First-principles data

According to HSE03, the (11-20) surface of In3PAsSb (space group P3m1) (4.4 Å film) has an ionisation energy of 5.36 eV.
According to GGA-PBEsol, the (11-20) surface of AlY3N4 (space group R-3m, #166) (5.0 Å thick) has an ionisation energy of 3.14 eV.
At the GGA-PBEsol level, the (10-10) surface of ScInGa2O6 (space group P-3m1) (8.6 Å film) shows an ionisation energy of 6.38 eV.
Measurements on GaSe (P-6m2) find an ionisation energy of 5.4 eV (ultraviolet photoemission in ultrahigh vacuum). At the HSE06 hybrid DFT level, a freestanding sheet of β-gallium selenide (thickness 1 layer) shows an ionisation energy of 6.34 eV.
At the r2SCAN meta-GGA level, the (010) surface of GaAl2As3 (space group Imm2, #44) (18.3 Å thick) shows an ionisation energy of 5.42 eV.
According to GGA-PBE, the (11-20) surface of ordered Sc0.5In0.5N (space group R-3m, #166) (9.9 Å thick) has an ionisation energy of 4.26 eV.
According to rev-vdW-DF2, a freestanding sheet of rhombohedral chromium(III) chloride (2 ML) has an ionisation energy of 6.73 eV.
According to DFT-LDA, the (11-20) surface of ordered In0.5Al0.5N (space group R3m, #160) (5.0 Å thick) has an ionisation energy of 5.14 eV.
At the GGA-PBEsol level, the (110) surface of AgInTe2 (silver indium telluride) (space group I-42d, #122) (9.1 Å thick) shows an ionisation energy of 5.14 eV.
At the HSE06 hybrid DFT level, the (11-20) surface of Sn2SSe (space group R-3m) (8.3 Å film) shows an ionisation energy of 4.84 eV.
At the HSE06 hybrid DFT level, a freestanding sheet of GeSb2S2Te2 (space group R3m, #160) (thickness 1 layer) shows an ionisation energy of 5.15 eV.
According to GGA-PBE, the (11-20) surface of CdPb3Te4 (space group R-3m, #166) (9.0 Å thick) has an ionisation energy of 4.35 eV.